DFT results

Task: estimate the DFT (r2SCAN) result for silicon incorporated on the oxygen sublattice in pyrite-type O$_2$Sn (1 in 16).
Answer: substitution energy 6.1 eV

Task: estimate the hybrid DFT (HSE06) result for Au$_3$InMg$_2$Y$_3$ (Amm2, orthorhombic).
Answer: calculated band gap 0.0 eV

Q: What does B1WC give for phosphorus incorporated on the sulfur sublattice (next to 2 Hg and 4 Mg) in HgMg$_3$S$_4$ (Cmmm, orthorhombic) (1 in 16)?
A: The calculated gap between filled and empty levels is 0.000 eV.

Task: estimate the DFT (r2SCAN) result for the (001) surface of LaSbO4 (I41/a) (8.7 Å film).
Answer: surface energy 0.9 J/m2

Q: What does hybrid DFT (HSE06) give for niobium incorporated on the tantalum sublattice (site 3 of 3) in Mo$_3$Ta$_5$ (C2/m, monoclinic) (1 in 15)?
A: The density of states within about 0.4 eV of the Fermi level is 0.641 states/eV per atom.

Task: estimate the DFT (LDA) result for a neutral interstitial hydrogen atom in Ga$_2$La$_2$Zn (C2/m, monoclinic) (30-atom cell, from the pure elements) (remark: doubtful: it includes the strain energy of another functional's geometry).
Answer: formation energy -1.1 eV

Q: What does r²SCAN+SOC give for Sc substituting for Rh in PdRhSe3 (R-3) (1 in 6)?
A: The density of states within about 0.4 eV of the Fermi level is 0.531 states/eV per atom.

Q: What does hybrid DFT (HSE06) give for Ga substituting for Al in W3Mo3Al2 (R32) (1 in 8)?
A: The substitution energy is 0.3 eV.

Task: estimate the PET-OMat-S (machine-learned potential) result for a neutral indium-on-gallium antisite defect (site 3 of 3) in Ba$_2$Ga$_4$In$_3$Sn (P-4m2, tetragonal) (30-atom cell, from the pure elements).
Answer: formation energy 0.1 eV

Q: What does DFT (r2SCAN) give for the HgP$_2$ (100) surface (Pna2$_1$, orthorhombic) (19.6 Å film)?
A: The ionization potential is 4.9 eV.

Measurements on PdSe2 (Pbca) find a = 5.72, b = 5.8, c = 7.67 Å (diffraction, on the paper's own axes).
Q: What does DFT-PBEsol give for PdSe2 (Pbca)?
A: The lattice constant a is 6.139 Å, the lattice constant b is 6.140 Å and the lattice constant c is 6.140 Å.

Task: estimate the PET-OMat-S (machine-learned potential) result for FePd$_6$Zn$_5$ (C2/m, monoclinic) (remark: without LO-TO splitting).
Answer: highest zone-center phonon 215 cm-1

Q: What does WC give for the Nb$_5$Ru$_3$ (110) surface (P4/mmm, tetragonal) (11.2 Å film) (remark: doubtful: it includes the strain energy of another functional's geometry)?
A: The surface energy is 2.5 J/m2.

Q: What does DFT (r2SCAN) give for the (11-20) surface of Ta4GaAlC2 (P-6m2) (4.6 Å film)?
A: The surface energy is 2.7 J/m2.

Task: estimate the hybrid DFT (HSE06) result for a neutral carbon-on-sulfur antisite defect in C$_3$NS$_3$Sc$_8$ (R-3m, rhombohedral) (30-atom cell) (remark: doubtful: the average over energy may be far from the value at the Fermi level itself, and can even change the other way).
Answer: density of states within about 0.4 eV of the Fermi level 0.162 states/eV per atom

Q: What does MS1 give for a neutral vacancy on the iron sublattice in Fe$_2$SnTa (Fm-3m, cubic) (32-atom cell, from the pure elements) (remark: not the ground state; doubtful: it includes the strain energy of another functional's geometry)?
A: The formation energy is -0.2 eV.

Task: estimate the DFT (r2SCAN) result for a neutral phosphorus-on-gallium antisite defect (site 4 of 4) in Al$_2$Ga$_4$N$_5$P (Cm, monoclinic) (36-atom cell).
Answer: mean outward shift of the defect site's first shell of neighbours -0.295 Å and largest shift of a host atom 0.510 Å

Q: What does SG4 give for a neutral vacancy on the selenium sublattice in Se$_2$Te$_4$Zr$_3$ (P-3m1, trigonal) (36-atom cell)?
A: The density of states within about 0.4 eV of the Fermi level is 0.416 states/eV per atom.

Q: What does DFT (r2SCAN) give for Ca$_2$FH$_3$ (Pmc2$_1$, orthorhombic)?
A: The electron effective mass is 1.53 m_e.

Task: estimate the DFT-PBEsol result for Co$_5$Fe$_2$Si (Pbam, orthorhombic).
Answer: lowest optical phonon at the zone centre (negative if imaginary) 58.17 cm⁻¹

Q: What does r²SCAN+SOC give for the IrScTi (100) surface (Pnma, orthorhombic) (9.7 Å film)?
A: The density of states within about 0.2 eV of the Fermi level is 0.957 states/eV per atom.

Task: estimate the DFT (r2SCAN) result for Ag$_3$Pt$_2$ (R-3m, rhombohedral).
Answer: density of states within about 0.4 eV of the Fermi level 0.375 states/eV per atom

Q: What does DFT-PBEsol give for a neutral vacancy on the chromium sublattice in CrCuS$_2$ (R3m, rhombohedral) (28-atom cell, from the pure elements)?
A: The formation energy is 1.8 eV.

Task: estimate the r²SCAN+D3(BJ) result for titanium incorporated on the zirconium sublattice in S$_3$Zr (P2$_1$/m, monoclinic) (1 in 8).
Answer: lattice constant a 5.119 Å, lattice constant b 3.606 Å, lattice constant c 8.972 Å, mean distance from the doped site to its 8 nearest neighbours 2.541 Å and change in volume per atom -1.329 %